Computed values

1. CaAl2SnO6 (R32): GGA-PBEsol (remark: doubtful) hole effective mass (harmonic mean over directions) 1.918 mₑ
2. fluorite IrO2 (Fm-3m): GGA-PBEsol computed bandgap energy 0.00 eV [experimental value: IrO2 (rutile, P42/mnm): band gap = 0 eV (metallic, no gap)]
3. tetragonal perovskite lead titanium oxide, +1% biaxial strain in the (001) plane: GGA-PBE computed minimum direct energy gap 2.933 eV
4. InScS2Te (Imm2): GGA-PBE (remark: doubtful) conduction-band effective mass 0.75 mₑ
5. AlBN2 (P3m1), -1% biaxial strain in the (0001) plane: GGA-PBEsol strain perpendicular to the (0001) plane 0.295 %
6. orthorhombic perovskite barium titanium oxide, -2.4% biaxial strain in the (001) plane, other dimensions held: GGA-PBEsol (remark: without LO-TO splitting) top zone-centre optical mode 533 1/cm [experimental value: unstrained BaTiO3 (Amm2): highest zone-centre phonon = 532 cm⁻¹ (Raman scattering)]
7. SnGe4Te5 (I4/mmm): GGA-PBE (remark: doubtful: the gap is so narrow that the bands may be inverted) conduction-band effective mass 0.12 mₑ
8. AlIn6As4Sb3 (Imm2), +0.5% biaxial strain in the (001) plane: DFT-LDA longest In bond length in the first coordination shell 2.768 Å, strain perpendicular to the (001) plane -0.573 %